Calculated properties

We ran DFT-r2SCAN on MnNb4S8 (space group P63/mmc) and found that its net magnetization is 0.29 μB/atom. In the lab, it shows a net moment of 0.323 μB/atom (at 2 K, by magnetometry, on a single crystal). When monoclinic TiAs$_{2}$SeS$_{4}$ (space group C2) is calculated with DFT-HSE06, the computed minimum direct energy gap is 0.71 eV.